With revPBE, we obtain for RhRu2 [#15] an electronic density of states near the Fermi level (within about 0.2 eV) of 0.966 states/eV per atom.
With MACE-MPA-0 (machine-learned potential), we obtain for ClIn3O4 [#123] a lowest optical phonon frequency at Γ (imaginary shown as negative) of -92.85 cm^-1.
With DFT (PBE), we obtain for MgO [#223] (-3% equibiaxial strain in (001)) a lowest optical phonon frequency at Γ (imaginary shown as negative) of 170.0 cm^-1 and an average high-frequency dielectric constant of 2.585. Experiment gives unstrained MgO (Fm-3m) an electronic permittivity of 3.01 (295 K, from oscillator fit to reflectance, infrared reflectance).
Calculations on C5HfSi4 [#160] with PET-MAD-S 1.6 (machine-learned potential) (remark: without LO-TO splitting) yield a highest Γ-point phonon frequency of 908 cm^-1.
Calculations on phenacite-type Ge3N4 (P63 starting geometry) with DFT (PBEsol) yield a calculated Eg (direct) of 1.981 eV.
With Stillinger-Weber (force field), we obtain for zinc-blende SZn (ε = +1.6% along [001], all other strain components zero) a lowest optical phonon frequency at Γ (imaginary shown as negative) of 465.4 cm^-1.
With DFT (PBEsol), we obtain for HfNbO8Ti2 [#8] (+1.6% (100) biaxial strain, out-of-plane dimension fixed) (remark: doubtful) an electronic density of states near the Fermi level (within about 0.4 eV) of 0.299 states/eV per atom.
Calculations on GaRu3 [#194] with DFT (PBE) yield a magnetic moment per atom of 0.2 μ_B/atom.
Calculations on HfTiC2O8 [I-4m2] (at 1.5 GPa) with DFT (PBEsol) yield a unit-cell edge length a of 6.275 Å, a c of 5.324 Å, a D_calc of 5.995 g/cm3, a mean nearest-neighbour (NN) spacing of 1.508 Å and a mean bond length between the Ti site and its 8 nearest neighbours of 2.073 Å.
Calculations on Ba2Co3O5 [#71] with r2SCAN meta-GGA yield a maximum atom-resolved spin moment of 2.480 μ_B.
Calculations on N6Ti5Zr [#164] with DFT-LDA yield an electronic density of states near the Fermi level (within about 0.4 eV) of 0.418 states/eV per atom.
Calculations on NbSiC2 [P3m1] (P3m1 order with 38% unlike pairs) with r2SCAN meta-GGA (remark: doubtful: it includes the strain energy of another functional's geometry) yield an E_form of 0.0 eV atom⁻¹.
With GW (G₀W₀@PBEsol), we obtain for BN [#216] a calculated Eg (direct) of 11.06 eV. Measurements on BN (hexagonal (layered), P63/mmc) find a smallest direct gap of 6.42 eV (film, 300 K, photocurrent excitation spectroscopy).
Calculations on Ga2Ge2O5 [#164] (pressure: 0.5 GPa) with HSE06@PBE yield a calculated band gap of 1.4 eV.
Calculations on N2OSiTi [#9] with r2SCAN meta-GGA (remark: doubtful) yield a direction-averaged hole mass mh (harmonic mean) of 2.545 m_e.
Calculations on F12Fe3Rb2Zr [#12] with PBE+U yield a maximum atom-resolved spin moment of 3.780 μ_B.